When BaBiFMg (P4/nmm) is measured, the band gap is 0.9 eV (LaOAgS-type (1111) tetragonal, powder, diffuse reflectance). Within DFT-HSE06, BaBiFMg [P4/nmm] is found to have a calculated bandgap energy of 1.50 eV.
Within HSE12s, the (100) surface plane of ordered Cd₀.₆Zn₀.₄S [Imm2] (d_slab = 5.9 Å) is found to have a calculated bandgap energy of 3.02 eV.
Within PBEsol+DMFT, Co₂La [P6/mmm] is found to have a calculated bandgap energy of 0.00 eV.
ordered MgS₀.₂₅Te₀.₇₅ [Cm] was studied in DFT-HSE06, where its calculated bandgap energy equals 2.63 eV.
When bulk SiC (α, P63mc) is measured, the band gap is 3.0 eV (300 K). A two-dimensional crystal of silicon carbide [R3m] (2 ML) was studied in TASK, where its calculated bandgap energy equals 2.91 eV.
Within DFT-HSE06, Ir4InSe8 [F-43m] is found to have a calculated bandgap energy of 0.00 eV.
Within SCAN+rVV10, the (110) surface of Sc4CoSb [C2/c] (12.8 Å film) is found to have a calculated bandgap energy of 0.00 eV.
Within DFT-HSE06, the (100) surface plane of Cu₂GeSe₂Te [Imm2] (d_slab = 8.1 Å) is found to have a calculated bandgap energy of 0.62 eV.
When bulk ZrN (NaCl type, Fm-3m) is measured, the band gap is 0 eV (a metal, no gap). The (110) surface plane of rock-salt zirconium nitride (d_slab = 9.7 Å) was studied in DFT-HSE06, where its calculated bandgap energy equals 0.00 eV.
Within DFT (LDA), ordered Ga₀.₂Al₀.₈N [Imm2] is found to have a calculated bandgap energy of 3.14 eV.
Within mBEEF, the (101̄0) surface plane of Pd₂RhSn₃Y₃ [P6̄2m] (d_slab = 19.5 Å) is found to have a calculated bandgap energy of 0.00 eV.
The (112̄0) surface plane of ordered BaZnSi₀.₅Sn₀.₅ [P6̄m2] (d_slab = 9.0 Å) was studied in DFT-HSE06, where its calculated bandgap energy equals 0.52 eV.
Within PBEsol+DMFT, Cu₃MnTe₄ [P4̄3m] is found to have a calculated bandgap energy of 0.00 eV.
ScZr5N6 [C2/m] was studied in DFT-r2SCAN, where its calculated bandgap energy equals 0.00 eV.
Within HISS, the (010) surface plane of ordered Sc₀.₆Ga₀.₄N [Immm] (d_slab = 8.9 Å) is found to have a calculated bandgap energy of 2.60 eV.
BeCuGaS₄Zn [I4̄] was studied in HSE12s, where its calculated bandgap energy equals 3.55 eV.
Al₄O₁₂Zr₃ [R3̄] was studied in AM05, where its calculated bandgap energy equals 4.15 eV.
Within HSEsol, the (010) surface of Hg2Zn3Te5 [Cm] (8.8 Å film) is found to have a calculated bandgap energy of 1.91 eV.
Within DFT-r2SCAN, a (100) thin film of InNSr (thickness ≈ 10 Å, indices referred to the ordered cell, Tl substituted for the outermost In) is found to have a calculated bandgap energy of 0.00 eV.
Within HSE12s+SOC, the (110) surface of YScRuAg [P4mm] (7.0 Å film) is found to have a calculated bandgap energy of 0.00 eV.
The (100) surface plane of BiInSn [I4mm] (d_slab = 9.0 Å) was studied in DFT-HSE06, where its calculated bandgap energy equals 0.00 eV.
Within optB88-vdW, a (101) film of RbIF (about 8 Å thick (on the ordered crystal's own axes), with Na for the outermost Rb) is found to have a calculated bandgap energy of 1.38 eV.
CaO₅Ru₂S [Cm] was studied in DFT (LDA), where its calculated bandgap energy equals 0.00 eV.
Within LC-ωPBE, C₃Ge₂Si₃ [C2] is found to have a calculated bandgap energy of 5.49 eV.